Calculated properties

formula & symmetry & system & functional & atomic volume [A^3/atom] & expt. \\
\hline
TiTaSiGe & Pmmm, orthorhombic & - & PBE & 16 & - \\
fcc niobium & - & - & PET-OMAD-S (machine-learned potential) & 18 & Nb (Im-3m): volume = 18.56 Å³/atom (diffraction) \\
YSc$_2$InN$_4$ & P2/m, monoclinic & +1.2% equibiaxial strain in (001) & PET-OMAD-S (machine-learned potential) & 12 & - \\
Mn$_3$Co$_2$Ni & P$\bar{3}$m1, trigonal & - & SevenNet-0 (machine-learned potential) & 12 & - \\
SiTeO4 & Cmmm & - & PBEsol & 11 & - \\
Pb$_3$GeSi$_6$ & R3m, rhombohedral & - & PBE & 27 & - \\
Pb2ZnF6 & I4/mmm & at 5 GPa & optB88-vdW & 13 & - \\
Cs2PbGeI6 & Fm-3m & - & r2SCAN+rVV10 & 45 & - \\
epsilon-iron monosilicide & P2$_1$3, cubic & - & r²SCAN & 11 & - \\
BiSbTe$_2$ & P3m1, trigonal & +1.2% equibiaxial strain in (0001) & SevenNet-l3i5+D3(BJ) (machine-learned potential) & 33 & - \\
Ti$_6$GaPb & Pm$\bar{3}$, cubic & - & PBE & 17 & - \\
Ca2HfRuO6 & C2/m & - & vdW-DF2 & 13 & - \\